| Compound | Symmetry | System | Method | Remark | Result | observed |
|---|---|---|---|---|---|---|
| wurtzite InSb | P63mc | - | DFT (PBEsol) | - | density 5.674 g/cm³; mean distance to the nearest neighbour 2.820 Å; lattice constant a 4.597 Å; lattice constant c 7.565 Å; shortest distance from In to another atom 2.820 Å | InSb (P63mc): a = 4.571, c = 7.522 Å (nanostructure, X-ray diffraction); InSb (zincblende, F-43m): density 5.8 g/cm³ (300 K) |
| rhombohedral PdCoOSe | R3m | uniaxial [0001] strain of +1.5%, laterally clamped | DFT (PBEsol) | - | mean distance to the nearest neighbour 2.067 Å; shortest distance from Co to its first shell of neighbours 2.024 Å; longest distance from Co to its first shell of neighbours 2.252 Å | - |
| orthorhombic NbZr2O6 | Immm | at 4 GPa | DFT (PBEsol) | - | density of states within about 0.2 eV of the Fermi level 0.607 states/eV per atom | - |
| trigonal ordered AlSe0.75S0.25 | P3m1 | biaxially strained by +0.8% in the (0001) plane | r2SCAN+rVV10 | - | hole mass (harmonic mean over directions) 0.532 m_e | - |
| rhombohedral GeSi2C2 | R3m | - | rev-vdW-DF2 | - | volume 12.7 Å³ per atom | - |
| Cs2PbHgBr6 | P4/mmm | at 1.5 GPa | DFT (PBE) | - | calculated band gap 0.00 eV | - |
| tetragonal ordered Ga0.5Al0.5Sb | P-4m2 | - | DFT (PBE) | - | calculated band gap 0.34 eV | - |
| rhombohedral ordered AlP0.5Sb0.5 | R3m | biaxially strained by -0.5% in the (0001) plane | GW (G₀W₀@PBE) | - | calculated smallest direct gap 1.166 eV | - |
| kieserite-type MgH2SeO5 | C2/c | uniaxially strained by +1.5% along [010] | DFT (PBE) | - | longest distance from Se to its first shell of neighbours 1.685 Å; mean transverse strain -0.448 % | - |
| InGaZnO4 | R3m | -1% biaxial strain in the (0001) plane | PET-MAD-S 1.6 (machine-learned potential) | - | volume 11.5 Å³ per atom | - |
| triclinic In2YAlN4 | P1 | - | r2SCAN meta-GGA | - | electron effective mass 0.19 electron masses | - |
| rhombohedral SnHfO3 | R-3 | biaxially strained by +1.5% in the (0001) plane | HSE06 hybrid DFT | - | calculated smallest direct gap 4.158 eV | - |
| monoclinic magnesium germanium nitride | P2_1/c | biaxially strained by +2% in the (010) plane | DFT (PBE) | - | energy relative to the unstrained cell 5.945 meV/atom; mean in-plane stress, positive in tension 3.712 GPa | - |
| ZrN | P63/mmc | started as P63/mmc | DFT (PBEsol) | - | density of states within about 0.2 eV of the Fermi level 0.261 states/eV per atom; energy relative to the rocksalt structure 48.33 meV/atom | - |
| Zn8Se7Te | R3m | +1.5% uniaxial strain along [0001] | DFT (PBEsol) | doubtful: the gap is so narrow that the bands may be inverted | electron effective mass 0.08 electron masses | - |
| GdGaO3 | C2/m | - | HSE06 hybrid DFT | - | largest spin moment on one atom 6.865 μB | - |
| monoclinic K4CuAgP2 | C2/m | - | SevenNet-l3i5 (machine-learned potential) | - | volume 27.9 Å³ per atom | - |
| trigonal Sn2PbSi | P3m1 | - | PET-MAD-S 1.6 (machine-learned potential) | - | formation energy 0.22 eV per atom | - |
| orthorhombic WRuIr2O8 | Cmmm | - | DFT-LDA | doubtful: it includes the strain energy of another functional's geometry | formation energy -1.53 eV per atom | - |
| nickel(II) selenide | - | nanosheet | DFT-LDA | - | density of states within about 0.2 eV of the Fermi level 1.256 states/eV per atom | - |
| indium(II) selenide | - | nanosheet, +4% uniaxial strain along the shortest lattice vector | DFT (PBEsol) | - | electron affinity 3.96 eV | - |
| α-quartz silicon dioxide | - | uniaxially strained by -2.4% along [0001] | SevenNet-l3i5+D3(BJ) (machine-learned potential) | - | volume 12.4 Å³ per atom | unstrained SiO2 (P3121): volume 12.62 Å³/atom (diffraction) |
| trigonal ZrSi3O8 | P3 | uniaxially strained by -0.8% along [0001] | PET-OMAD-S (machine-learned potential) | - | energy relative to the unstrained cell 0.484 meV/atom; uniaxial stress, positive in tension -1.023 GPa | - |
| tetragonal ordered Ba0.5Sr0.5ZrO3 | P4/mmm | - | rSCAN | - | calculated band gap 3.78 eV | - |
| trigonal Al3SbAs2 | P3m1 | biaxially strained by -3% in the (0001) plane | DFT-LDA | - | electron effective mass 0.32 electron masses | - |
| wurtzite gallium(III) phosphide | P6_3mc | uniaxially strained by -1.6% along [0001] | DFT (PBEsol) | doubtful | static dielectric constant 12.2 | unstrained GaP (zincblende, F-43m): static permittivity 11 (300 K) |
| trigonal HfGeSi2O8 | P3m1 | - | DFT (PBEsol) | - | formation energy -2.57 eV per atom | - |
| orthorhombic ThMoB4 | Cmmm | - | DFT (PBEsol) | - | bulk modulus 235 GPa | - |
| rhombohedral ordered Ge1.5Si1.5N4 | R3 | - | PBE+D3 | - | electron effective mass 0.34 electron masses | - |
| monoclinic ordered ZrTa0.5Nb0.5N2 | P2/m | at 8 GPa | DFT (PBE) | - | density of states within about 0.2 eV of the Fermi level 0.354 states/eV per atom | - |
| cubic cadmium gallium sulfide | Fd-3m | - | HSE06 hybrid DFT | - | calculated smallest direct gap 2.788 eV | CdGa2S4 (thiogallate, I-4): smallest direct gap 3.25 eV (300 K, forbidden transition, optical) |
| tetragonal potassium hexachloroniobate(V) | I-4m2 | - | PBE+D3(BJ) | doubtful | electron effective mass 1.57 electron masses | - |